Computed values

LiC6 (P6/mmm), under -3% of biaxial strain in the (0001) plane by DFT-PBEsol (remark: doubtful: the k-mesh, or the interpolation on it, may be too coarse) => cell parameter along the c axis 3.726 angstrom [lab value: unstrained LiC6 (P6/mmm): a = 4.32, c = 3.7 Å (in situ neutron powder diffraction)]
KBi2 (I41/amd), Sr substituting for K, under +3.6% of biaxial strain in the (001) plane, 25% Sr by DFT-PBEsol (remark: doubtful: the k-mesh, or the interpolation on it, may be too coarse) => cell parameter along the c axis 8.833 angstrom, mean distance between the dopant and its 16 nearest neighbours 3.953 angstrom, relative change in volume per atom -1.873 %
WTi4C5 (R-3m), Ag_Ti (site 2 of 2), 25% Ag-doped by DFT-PBEsol (remark: doubtful) => cell parameter along the c axis 37.25 angstrom
ScInGa2Se6 (P-3m1), As_Se (next to 3 Ga), sublattice concentration 1/18 by DFT (r2SCAN) (remark: doubtful) => cell parameter along the c axis 18.54 angstrom
AgBiBa6N2 (P-6m2) by DFT-PBEsol (remark: doubtful) => cell parameter along the c axis 6.568 angstrom
Pb3S2Se (P-3m1), As_Se, sublattice concentration 1/4 by DFT (LDA) (remark: doubtful) => cell parameter along the c axis 10.28 angstrom, relative change in volume per atom -1.293 %
Ta4WC5 (C2/m) by DFT (r2SCAN) => cell parameter along the c axis 12.97 angstrom, crystallographic density D_x 14.61 g cm⁻³, average nearest-neighbour interatomic distance 2.217 angstrom, mean nearest-neighbour (NN) distance of tungsten for a coordination number of 6 2.200 angstrom
InGa3Se4 (P3m1), Si substituting for In, 1 in 4 by r2SCAN+D3(BJ) (remark: doubtful) => cell parameter along the c axis 16.15 angstrom, relative change in volume per atom -1.156 %
ZrTiS4 (Pmmn) by DFT-PBE (remark: doubtful) => cell parameter along the c axis 17.32 angstrom
In2AlAs2Sb (Imm2), Ge_In (next to 4 As), sublattice concentration 1/10 by DFT-PBEsol (remark: doubtful) => cell parameter along the c axis 18.28 angstrom, relative change in volume per atom -0.315 %
graphite (carbon) (P6_3/mmc) by rVV10 (remark: doubtful: the k-mesh, or the interpolation on it, may be too coarse) => cell parameter along the c axis 6.734 angstrom, crystallographic density D_x 2.242 g cm⁻³, mean spacing of neighbouring layers 3.367 angstrom [lab value: a = 2.46, c = 6.67 Å (graphite), density = 2.25 g/cm³ (graphite, fibre)]
cadmium difluoride (I4/mmm), ε_biaxial = -1.2%, strain plane (001) by DFT-PBEsol (remark: doubtful) => cell parameter along the c axis 5.436 angstrom
MnPdGe (P-62m) by DFT (LDA) (remark: doubtful) => cell parameter along the c axis 2.959 angstrom [lab value: a = 6.639, c = 3.577 Å (diffraction)]
Hf2P3I3 (Pm), Se_I (next to 4 Hf), 16.7% Se-doped by PBE+D3(BJ) (remark: doubtful) => cell parameter along the c axis 9.221 angstrom
ScGaSb2 (R-3m), Zn_Ga, 25% Zn-doped by DFT-PBEsol (remark: doubtful) => cell parameter along the c axis 22.27 angstrom
B2CTe (R3m), As_Te, 25% As-doped by rev-vdW-DF2 (remark: doubtful) => cell parameter along the c axis 18.28 angstrom